{"compound": "K₂NaBP₂", "space_group": "C2/m, #12", "method": "r2SCAN+rVV10", "largest Brillouin figure n⁷p²/ρv [10⁻⁹ m² s/kg]": 1360.1, "change of the mean refractive index with pressure [10⁻³ per GPa]": 17.34, "largest stress-optic coefficient [per TPa]": 101.9, "largest acousto-optic figure of merit for longitudinal sound [10⁻¹⁵ s³/kg]": 32.2}
{"compound": "CsScPb", "space_group": "P4/nmm, #129", "system": "temperature: 300, carriers: electrons, doping: 19", "method": "AMSET in r2SCAN with spin-orbit coupling", "Seebeck coefficient with 10¹⁹ electrons per cm³ at 300 K by AMSET [μV/K]": -466}
{"compound": "K2TaNbO6", "space_group": "R3m", "system": "temperature: 300, grain: 20", "method": "DFT (r2SCAN)", "lattice thermal conductivity in its best direction at 300 K by the Boltzmann equation in r2SCAN [W/(m K)]": 8.46, "mean lattice thermal conductivity with one isotope of each element at 300 K by the Boltzmann equation in r2SCAN [W/(m K)]": 8.42, "share of the heat-carrying phonons' scattering that is by four-phonon collisions at 300 K by the Boltzmann equation in r2SCAN [%]": 9, "free path beyond which half of the heat is carried at 300 K by the Boltzmann equation in r2SCAN [nm]": 11.7}
{"compound": "layered antiperovskite Na₄OI₂", "method": "rev-vdW-DF2", "volume [Å³/atom]": 24.6, "measured": "volume = 25.03 Å³/atom (diffraction)"}
{"compound": "GeS", "space_group": "Imm2", "method": "an independent-particle absorption spectrum (r2SCAN+D4, shifted to HSE06's gap)", "electronic permittivity by independent particles": 6.31, "long-wave birefringence by independent particles": 0.059, "long-wave refractive index by independent particles": 2.51, "theoretical height of the onset of absorption above the band gap [eV]": 1.18, "measured": "GeS (Pnma): electronic permittivity = 14.8 (along c), refractive index = 3.267 (at 589 nm)"}
{"compound": "Au₂ZnAl", "space_group": "Fm-3m, #225", "method": "DFT (r2SCAN)", "volume [Å³/atom]": 15.8}
{"compound": "Ca₂YbIn₂H₂", "space_group": "I4/mmm, #139", "method": "DFT (r2SCAN)", "density [g/cm³]": 5.36, "energy above competing phases [meV/atom]": 11, "cohesive energy [eV/atom]": 2.87, "states at Fermi level [per eV per atom]": 0.38}
{"compound": "K₃IF₂", "space_group": "P-3m1, #164", "method": "the Bethe-Salpeter equation (on r2SCAN's bands)", "binding energy of the lowest singlet exciton by the Bethe-Salpeter equation [eV]": 0.721, "height of the lowest singlet exciton above the lowest triplet [meV]": 45.9}